First-principles data

When Mg2BaO3 (space group Immm, orthorhombic) (pressure: 12 GPa) is calculated with PET-MAD-S 1.6 (machine-learned potential), the average volume per atom is 12.1 A^3/atom.
We ran r2SCAN+D3(BJ)-ATM+SOC on Al4In2P3Sb3 (space group P3m1, trigonal) (remark: doubtful: it includes the strain energy of another functional's geometry) and found that its ΔE_f is -0.33 eV atom⁻¹.
When Co3ScB2 (space group P6/mmm, hexagonal) (ε_[11-20] = +1%, uniaxial) is calculated with PBEsol, the average volume per atom is 10.0 A^3/atom. Experimentally, unstrained Co3ScB2 (P6/mmm) has a volume of 10.27 Å³/atom (diffraction).
We ran PBEsol on Ga2Ni2RuCuV2 (space group C222, orthorhombic) and found that its ΔE_f is -0.25 eV atom⁻¹.
When PbO2 (space group Pnma, orthorhombic) is calculated with r²SCAN, the cell length a is 8.085 Å, the b-axis lattice constant is 3.512 Å, the unit-cell edge length c is 5.633 Å, the density is 9.932 g/cm³ and the ⟨d_NN⟩ is 2.211 Å. As measured, PbO2 (β, P42/mnm) has a density of 9.375 g/cm³ (single crystal).
When Ag3Ni (space group P4/mmm, tetragonal) is calculated with HSE06, the computed electronic band gap is 0.00 eV.
When LaInNa2IBr5 (space group P1, triclinic) is calculated with r²SCAN, the computed electronic band gap is 3.07 eV.
We ran HSE06 on HfZrS3Te (space group P3m1, trigonal) and found that its electronic DOS in a window of about ±0.2 eV centered on the Fermi energy is 0.152 states/eV per atom.
We ran PBEsol on YSc2AlN4 (space group R-3m) (-1.6% biaxial strain in the (10-10) plane) and found that its lowest zone-center optical phonon frequency (negative if imaginary) is 142.8 cm-1.
When Li4HF3 (space group Pm-3m) (+2.25% shear strain between [110] and [001]) is calculated with r²SCAN, the ⟨d_NN⟩ is 1.999 Å, the minimum distance from Li to its nearest neighbors is 1.999 Å and the d_max from Li to its first coordination shell is 1.999 Å.
We ran r2SCAN+SOC on Hf4AsGaN2 (space group P-6m2) (on the lattice of Hf4AuGaN2) and found that its electronic DOS in a window of about ±0.2 eV centered on the Fermi energy is 0.342 states/eV per atom.
We ran r²SCAN on Sr2CN2BrI (space group Cm, monoclinic) (at the lattice parameters of Ba2CN2BrI) and found that its ⟨d_NN⟩ is 2.254 Å and its avg. NN distance at the Sr site (3 neighbors) is 2.728 Å.
When GaCr4 (space group I4/m, tetragonal) is calculated with r²SCAN, the average volume per atom is 11.8 A^3/atom.
We ran r²SCAN on SnMnZn (space group P4/nmm, tetragonal) (at the lattice parameters of MgMnSn) and found that its magnetic moment per atom is 1.26 μB per atom.
When YSF (space group Pnma, orthorhombic) ((001) biaxial strain, ε = -1%) is calculated with r²SCAN, the static ε_r is 11.1.
We ran r²SCAN on RhBa3O6 (space group C2/m, monoclinic) (remark: not the ground state) and found that its lowest zone-center optical phonon frequency (negative if imaginary) is 72.69 cm-1.
We ran PBEsol on Rh7Ru (space group Fm-3m, cubic) and found that its resistivity ρ at 300 K is 6.3 micro-ohm cm.
We ran HSE06 on Rb3BAs2 (space group C2/c, monoclinic) ([001]–[010] shear strain: +1.8%) and found that its computed direct gap E_g,dir is 2.382 eV.
We ran r²SCAN on Ag3Pd2 (space group R-3m, rhombohedral) and found that its ΔE_f is -0.07 eV atom⁻¹.
We ran LDA on GeBi2Te4 (space group R-3m, rhombohedral) (ε_[1-100] = +1.5%, uniaxial) and found that its lowest zone-center optical phonon frequency (negative if imaginary) is 29.61 cm-1.
When ordered In0.5Al0.5N (space group R3m, rhombohedral) ((10-10) biaxial strain, ε = -0.8%) is calculated with PET-OMat-S (machine-learned potential), the strain energy per atom is 1.647 meV/atom and the ⟨σ_∥⟩ (tension positive) is -2.499 GPa.
When ScMgRbCl6 (space group P312, trigonal) is calculated with r²SCAN (remark: without LO-TO splitting), the highest Γ-point phonon frequency is 347 cm-1.
We ran PBEsol on L12 GaPt3 and found that its electronic DOS in a window of about ±0.2 eV centered on the Fermi energy is 0.626 states/eV per atom and its Fermi-surface average of v_F is 3.572 10⁵ m/s.
When LaHfNbO6 (space group P-31c) (-0.5% biaxial strain in the (0001) plane) is calculated with PBEsol, the static ε_r is 29.3.
We ran WC on Ag6BiSb (space group Pmm2) (remark: doubtful: it includes the strain energy of another functional's geometry) and found that its ΔE_f is 0.05 eV atom⁻¹.
When BaCa2ZnO4 (space group Cmmm) is calculated with r²SCAN, the average nearest-neighbor distance around Ba (CN = 6) is 2.594 Å.
When MgY3N (space group Pm-3m) (+1.5% biaxial strain in the (001) plane) is calculated with r²SCAN, the average volume per atom is 23.7 A^3/atom.
When SnCu2S3 (space group Imm2, orthorhombic) ((001) biaxial strain, ε = +1%) is calculated with rSCAN, the computed electronic band gap is 0.00 eV.
We ran AM05 on RhRbS2 (space group P-3m1, trigonal) and found that its computed electronic band gap is 1.01 eV.
When NiRh2Mo3 (space group P-6m2, hexagonal) is calculated with HSE06, the electronic DOS in a window of about ±0.2 eV centered on the Fermi energy is 0.706 states/eV per atom.
When Hg2CdMgTe4 (space group P3m1, trigonal) is calculated with PBEsol, the ΔE_f is -0.36 eV atom⁻¹.
We ran HSE06 on Ga2InPAs2 (space group P3m1, trigonal) (remark: doubtful: it includes the strain energy of another functional's geometry) and found that its ΔE_f is -0.40 eV atom⁻¹.